Task: estimate the r2SCAN+rVV10 result for rutile TiO2 ((101) film strained 25% of the way to the lattice of MoO2, space group P1, the ideal rutile cell's axes) (remark: not checked against measurements; its symmetry isn't settled).
Answer: unit cell parameter a 4.590 Å, lattice parameter b 4.650 Å, lattice parameter c 2.943 Å, formula unit volume Vfu 31.41 Å^3 and maximum lattice angle deviation from 90° 0.7 degrees

Task: estimate the DFT-r2SCAN result for rock-salt GaN co-doped with 4.17 at.% Ca and 4.17 at.% Ti (cation basis) (fully relaxed Ga44Ca2Ti2N48 supercell, one special quasi-random structure) (remark: not checked against measurements).
Answer: a lattice parameter 4.252 Å

Task: estimate the DFT-r2SCAN result for titanium-doped Hf0.5Zr0.5O2 in the polar Pca2_1 phase, Ti on 6.25% of cation sites ((111)-oriented film at +1% biaxial strain, single Hf15Zr15Ti2O64 special quasirandom structure) (remark: not checked against measurements).
Answer: a lattice parameter 5.299 Å, lattice constant b 5.047 Å and lattice constant c 5.078 Å

Q: What does DFT-PBEsol give for wurtzite-type GaN with lutetium substituted on 33.3% of the cation sites ((0001)-oriented film at -2% biaxial strain, single Ga32Lu16N48 special quasirandom structure) (remark: not checked against measurements)?
A: The a lattice parameter is 3.292 Å and the lattice constant c is 5.377 Å.

Task: estimate the r2SCAN+rVV10 result for Zn/Zr co-substituted wurtzite GaN with cation-site fractions of 16.7% Zn and 16.7% Zr ((0001)-oriented film at 0% biaxial strain, single Ga32Zn8Zr8N48 special quasirandom structure) (remark: not checked against measurements).
Answer: a lattice parameter 3.267 Å and lattice constant c 5.213 Å

Task: estimate the r2SCAN+rVV10 result for the anatase modification of TiO2 ((001) film strained 50% of the way to the lattice of CaRuO3, space group I41/amd, the ideal anatase cell's axes a ≤ b) (remark: not checked against measurements).
Answer: unit cell parameter a 3.796 Å, lattice parameter b 3.796 Å, lattice parameter c 9.453 Å and formula unit volume Vfu 34.05 Å^3

Q: What does r2SCAN+rVV10 give for Ga-substituted AlN in the rocksalt structure (Ga cation-site fraction 50%) (fully relaxed Al24Ga24N48 supercell, one special quasi-random structure)?
A: The a lattice parameter is 4.127 Å.

Q: What does DFT-r2SCAN give for rock-salt AlN co-doped with 16.7 at.% Mg and 16.7 at.% Si (cation basis) (fully relaxed Al32Mg8Si8N48 supercell, one special quasi-random structure) (remark: not checked against measurements)?
A: The a lattice parameter is 4.052 Å.

Q: What does DFT-PBEsol give for perovskite SrTiO3 with 1 Hf for Ti in 4 formula units ((110) film clamped to the lattice of SrRuO3, space group P1, pseudocubic axes a ≤ b) (remark: not checked against measurements; for one orientation of the dopants)?
A: The unit cell parameter a is 3.933 Å, the lattice parameter b is 3.937 Å, the lattice parameter c is 3.900 Å, the formula unit volume Vfu is 60.39 Å^3, the average cation–anion–cation bond angle between linked octahedra is 165.0 degrees and the maximum lattice angle deviation from 90° is 1.0 degrees.

Task: estimate the DFT-r2SCAN result for Mg/Hf co-substituted wurtzite Al0.67Sc0.33N with cation-site fractions of 8.33% Mg and 8.33% Hf (fully relaxed Al24Sc16Hf4Mg4N48 supercell, one special quasi-random structure) (remark: not checked against measurements).
Answer: a lattice parameter 3.352 Å and lattice constant c 4.958 Å

Q: What does r2SCAN+rVV10 give for beryllium-doped ZnO, hexagonal BN-like polymorph with planarity enforced, 50% cation-site doping (fully relaxed Zn24Be24O48 supercell, one special quasi-random structure) (remark: not checked against measurements)?
A: The a lattice parameter is 3.022 Å and the lattice constant c is 4.788 Å.

Task: estimate the DFT-PBEsol result for polar orthorhombic (Pca21) ZrO2 with Si on 6.25% of the cation sites and Ce on 6.25% of the cation sites (fully relaxed Zr28Si2Ce2O64 supercell, one special quasi-random structure) (remark: not checked against measurements).
Answer: a lattice parameter 5.271 Å, lattice constant b 5.055 Å and lattice constant c 5.071 Å

Q: What does DFT-PBEsol give for indium-doped GaN, hexagonal BN-like polymorph with planarity enforced, 33.3% cation-site doping (epitaxial constraint: wurtzite-phase (0001), biaxial strain -2%, single quasirandom configuration, Ga32In16N48) (remark: not checked against measurements)?
A: The a lattice parameter is 3.233 Å and the lattice constant c is 5.823 Å.

Task: estimate the r2SCAN+rVV10 result for perovskite (SrTiO3)_4 containing 1 Sr-site La and 1 O-site N (most stable configuration found, fully relaxed, P1 symmetry, pseudocubic a ≤ b ≤ c) (remark: not checked against measurements).
Answer: unit cell parameter a 3.882 Å, lattice parameter b 3.887 Å, lattice parameter c 3.953 Å, formula unit volume Vfu 59.64 Å^3, average cation–anion–cation bond angle between linked octahedra 167.6 degrees and maximum lattice angle deviation from 90° 0.2 degrees

Task: estimate the DFT-r2SCAN result for w-Al0.75Sc0.25N with 6.25% Zr and 2.08% compensating vacancies on the cation sublattice (fully relaxed Al32Sc12Zr3N48 supercell, one special quasi-random structure) (remark: not checked against measurements).
Answer: a lattice parameter 3.279 Å and lattice constant c 4.949 Å

Task: estimate the DFT-r2SCAN result for a random diamond-cubic Ge0.833Sn0.167 alloy.
Answer: a0 5.828 Å, mean Ge-Ge bond length 2.479 Å, average Ge-Sn bond length 2.620 Å and mean Sn-Sn bond length 2.760 Å

Task: estimate the DFT-r2SCAN result for PdSbTe (P213).
Answer: unit-cell parameter a 6.611 Å
Measurements on it find a = 6.533 Å.

Task: estimate the DFT-r2SCAN result for wurtzite-type ZnO with beryllium substituted on 8.33% of the cation sites ((0001)-oriented film at 0% biaxial strain, single Zn44Be4O48 special quasirandom structure) (remark: not checked against measurements).
Answer: a lattice parameter 3.188 Å and lattice constant c 5.137 Å

Q: What does DFT-PBEsol give for calcium-doped ZnO, hexagonal BN-like polymorph with planarity enforced, 8.33% cation-site doping (fully relaxed Zn44Ca4O48 supercell, one special quasi-random structure) (remark: not checked against measurements)?
A: The a lattice parameter is 3.452 Å and the lattice constant c is 4.507 Å.

Task: estimate the r2SCAN+rVV10 result for perovskite-type BaTiO3 in which calcium replaces 4 of the barium atoms in 8 formula units (one SQS supercell at zero stress, Pmm2 symmetry, apc ≤ bpc ≤ cpc) (remark: not checked against measurements).
Answer: unit cell parameter a 3.866 Å, lattice parameter b 3.882 Å, lattice parameter c 4.063 Å and formula unit volume Vfu 60.98 Å^3

Q: What does DFT-r2SCAN give for Ca/Si co-substituted wurtzite Al0.67Sc0.33N with cation-site fractions of 8.33% Ca and 8.33% Si (fully relaxed Al24Sc16Si4Ca4N48 supercell, one special quasi-random structure) (remark: not checked against measurements)?
A: The a lattice parameter is 3.308 Å and the lattice constant c is 5.059 Å.

Q: What does r2SCAN+rVV10 give for B4 Al0.75Sc0.25N with 4.17% cation deficiency and 4.17% nitrogen deficiency in the form of charge-compensating vacancies (fully relaxed Al34Sc12N46 supercell, one special quasi-random structure)?
A: The a lattice parameter is 3.246 Å and the lattice constant c is 4.935 Å.

Q: What does DFT-r2SCAN give for wurtzite-type Al0.67Sc0.33N with boron substituted on 16.7% of the cation sites ((0001)-oriented film at -3% biaxial strain, single Al24Sc16B8N48 special quasirandom structure) (remark: not checked against measurements)?
A: The a lattice parameter is 3.124 Å and the lattice constant c is 5.016 Å.

Q: What does r2SCAN+rVV10 give for the 180° domain wall on (010) in polar orthorhombic (Pca21) Hf0.917La0.042Ta0.042O2 (with the tetragonal pattern kept and the polar layers in register, one random arrangement of 216 sites)?
A: The unit-cell parameter a in the single-domain state is 5.247 Å, the lattice constant b (of a single domain) is 5.047 Å and the single-domain lattice constant c is 5.064 Å.

Task: estimate the DFT (LDA) result for ytterbium-doped AlN, hexagonal BN-like polymorph with planarity enforced, 16.7% cation-site doping (fully relaxed Al40Yb8N48 supercell, one special quasi-random structure) (remark: not checked against measurements).
Answer: a lattice parameter 3.372 Å and lattice constant c 4.279 Å

Q: What does DFT-PBEsol give for polar orthorhombic (Pca21) HfO2 with La on 6.25% of the cation sites and Ta on 6.25% of the cation sites ((001) film at +2% biaxial strain, one quasi-random Hf28La2Ta2O64 cell) (remark: not checked against measurements)?
A: The a lattice parameter is 5.356 Å, the lattice constant b is 5.158 Å and the lattice constant c is 5.018 Å.

Task: estimate the DFT-PBEsol result for Mg/Si co-substituted wurtzite GaN with cation-site fractions of 12.5% Mg and 12.5% Si (fully relaxed Ga36Mg6Si6N48 supercell, one special quasi-random structure) (remark: not checked against measurements).
Answer: a lattice parameter 3.174 Å and lattice constant c 5.154 Å

Q: What does r2SCAN+rVV10 give for indium-doped zinc blende GaN, 16.7 at.% on the cation sublattice (fully relaxed Ga40In8N48 supercell, one special quasi-random structure) (remark: not checked against measurements)?
A: The a lattice parameter is 4.570 Å.

Task: estimate the DFT-PBEsol result for vacancy-compensated Lu-doped Pca2₁ ZrO2, Lu on 6.25% of cation sites and vacancies on 1.56% of O sites ((001)-oriented film at 0% biaxial strain, single Zr30Lu2O63 special quasirandom structure) (remark: not checked against measurements).
Answer: a lattice parameter 5.261 Å, lattice constant b 5.061 Å and lattice constant c 5.094 Å

Task: estimate the DFT-r2SCAN result for RuSiTi (Ima2) (axis convention c < a < b).
Answer: unit-cell parameter a 7.053 Å, lattice parameter b 11.143 Å and lattice parameter c 6.458 Å
Experimentally, it has a = 7.035, b = 11.192, c = 6.473 Å (diffraction, on the paper's own axes).

Q: What does r2SCAN+rVV10 give for perovskite BaTiO3 with 1 Si for Ti in 8 formula units (stress-free, space group Cm, pseudocubic axes a ≤ b ≤ c) (remark: not checked against measurements; functionals give different space groups)?
A: The unit cell parameter a is 3.940 Å, the lattice parameter b is 3.940 Å, the lattice parameter c is 4.107 Å, the formula unit volume Vfu is 63.73 Å^3, the average cation–anion–cation bond angle between linked octahedra is 171.6 degrees and the maximum lattice angle deviation from 90° is 0.1 degrees.

Q: What does r2SCAN+rVV10 give for germanium-doped Hf0.5Zr0.5O2 in the polar Pca2_1 phase, Ge on 3.12% of cation sites (fully relaxed Zr16Hf15GeO64 supercell, one special quasi-random structure) (remark: not checked against measurements)?
A: The a lattice parameter is 5.260 Å, the lattice constant b is 5.030 Å and the lattice constant c is 5.058 Å.